Simulation summary

We ran AM05 on Ca2InGaN2 (P4mm) (at 3 GPa) and found that its volume is 16.2 Å³/atom.

We ran r²SCAN on CsIO3 (Pmn21) and found that its median energy of the optical transitions is 8.740 eV.

We ran WC on Zr3ScCd4 (I4mm) and found that its density of states within about 0.2 eV of the Fermi level is 0.573 states/eV per atom.

We ran HSE on Ba2LaRuO6 (R-3) (+1.5% biaxial strain in the (0001) plane, other dimensions held) (remark: not the ground state) and found that its magnetic moment is 0.30 μB/atom.

When Zn5AuCu2 (I4/mmm) (lattice parameters set to Pd5AuCu2 values) is calculated with GGA-PBEsol, the density of states within about 0.2 eV of the Fermi level is 0.248 states/eV per atom.

We ran DFT-LDA on LaBr2 (R3m) (remark: doubtful: the average over energy may be far from the value at the Fermi level itself, and can even change the other way) and found that its density of states within about 0.2 eV of the Fermi level is 1.489 states/eV per atom.

When ordered SrCd2Al0.5In0.5Si (C2) is calculated with HSE12, the density of states within about 0.2 eV of the Fermi level is 0.179 states/eV per atom.

When Ca2MgNP (P4/mmm) is calculated with revPBE0, the volume is 19.0 Å³/atom.

When ordered AlP0.25As0.25Sb0.5 (R3m) is calculated with r2SCAN+rVV10, the computed band gap is 0.83 eV.

We ran HSE on Hf2Zr2C (P-3m1) and found that its density of states within about 0.2 eV of the Fermi level is 0.468 states/eV per atom, its shear modulus (Hill average) is 77.77 GPa, its Young's modulus (Hill average) is 192.4 GPa, its elastic constant C11 is 260.6 GPa, its elastic constant C12 is 72.89 GPa and its elastic constant C13 is 49.23 GPa.

We ran r²SCAN on PdIn2 (I4/mcm) (-1.6% biaxial strain in the (100) plane) (remark: without LO-TO splitting) and found that its highest zone-center phonon is 209 cm-1.

We ran PBEsol+D3(BJ) on InGaO3 (Cmc21) (remark: doubtful: it relaxed to a cell whose proportions differ from the given one's by over 8%) and found that its volume is 11.9 Å³/atom. In the lab, InGaO3 (P63/mmc) shows a volume of 11.42 Å³/atom (diffraction).

When Cs3At2IBr3Cl3 (Cm) is calculated with GGA-PBEsol, the elastic Debye temperature is 102.7 K.

We ran HSE12s on TiNiCuAl (F-43m) (+0.5% isotropic strain within the (001) plane) and found that its lowest optical phonon at the zone centre (negative if imaginary) is 131.5 cm⁻¹.

When ordered CsNi2Se1.5S0.5 (Amm2) is calculated with r²SCAN, the elastic Debye temperature is 201.4 K.

We ran r²SCAN on ordered VZr0.5Ti0.5N2 (Cmmm) (remark: not the ground state; doubtful) and found that its volume is 9.8 Å³/atom.

When SeS (P1) ((010) biaxial strain, ε∥ = +3%, ε⊥ = 0) is calculated with HSE06+D3, the computed band gap is 2.49 eV.

We ran DFT-LDA on Ge5Si3 (Cm) (+2% biaxial strain in the (010) plane) and found that its energy relative to the unstrained cell is 9.486 meV/atom and its mean in-plane stress, positive in tension is 3.489 GPa.

We ran GGA-PBEsol on MgInZr8Cu2 (I4/mmm) and found that its lowest optical phonon at the zone centre (negative if imaginary) is 74.45 cm⁻¹.

We ran PET-OMat-S (machine-learned potential) on CdY4Se7 (Cm) (remark: without LO-TO splitting) and found that its highest zone-center phonon is 211 cm-1.

We ran HSE on AgCd2AlTe4 (I-42m) and found that its computed smallest direct gap is 1.761 eV.

We ran vdW-DF2 on Li3Y6Al2In (Immm) and found that its density of states within about 0.4 eV of the Fermi level is 0.840 states/eV per atom.

We ran WC on CuAgGa4As2Te4 (C222) and found that its volume is 26.8 Å³/atom.

When ZnHg3S2Te2 (R3m) is calculated with PET-MAD-S 1.6 (machine-learned potential), the formation energy is -0.29 eV/atom.

When TiPd2 (I4/mmm) (-3% axial strain in the [001] direction) is calculated with AM05 (remark: without LO-TO splitting), the highest zone-center phonon is 223 cm-1.

When scheelite-type LuVO4 (I41/a) is calculated with GGA-PBEsol, the lowest optical phonon at the zone centre (negative if imaginary) is 111.2 cm⁻¹, the mean lattice thermal conductivity at 300 K is 5.635 W/(m K), the lattice thermal conductivity across the c axis at 300 K is 5.929 W/(m K), the lattice thermal conductivity along the c axis at 300 K is 5.046 W/(m K) and the mean lattice thermal conductivity at 300 K with a single isotope of each element is 5.637 W/(m K). Experimentally, LuVO4 (I41/amd) has a thermal conductivity of 8 W/(m K) (single crystal, along c, undoped, approximate literature average). Experimentally, LuVO4 (zircon type, I41/amd) has a thermal conductivity of 9.77 W/(m K) (along c).

We ran r²SCAN on CaAl2C2 (P-3m1) and found that its mean lattice thermal conductivity at 300 K is 30.41 W/(m K), its lattice thermal conductivity across the c axis at 300 K is 35.58 W/(m K), its lattice thermal conductivity along the c axis at 300 K is 20.08 W/(m K) and its mean lattice thermal conductivity at 300 K with a single isotope of each element is 31.39 W/(m K).

When Ti5Nb (P6/mmm) is calculated with HSE, the elastic constant C33 is 309.5 GPa, the elastic constant C44 is 64.81 GPa, the highest zone-centre vibration of the computed cell is 323.4 cm⁻¹, the Poisson's ratio (Hill average) is 0.296, the longitudinal speed of sound in a polycrystal is 6.425 km/s and the transverse speed of sound in a polycrystal is 3.460 km/s.

We ran HSE on CaCuO2 (P4/mmm) (-0.75% uniaxial strain along [110]) and found that its computed band gap is 0.00 eV. When unstrained CaCuO2 (P4/mmm) is measured, the band gap is 1.5 eV.

When ZrNb3C2N2 (Pmmm) is calculated with HSE, the computed band gap is 0.00 eV.

When TlHF2 (R-3m) (uniaxially strained by +1% along [0001], zero transverse strain) is calculated with vdW-DF3-opt2, the energy relative to the unstrained cell is 0.085 meV/atom and the uniaxial stress, positive in tension is 0.336 GPa.

We ran OFR2 on ordered Ba0.5Sr0.25Ca0.25 (P4mm) and found that its volume is 54.2 Å³/atom.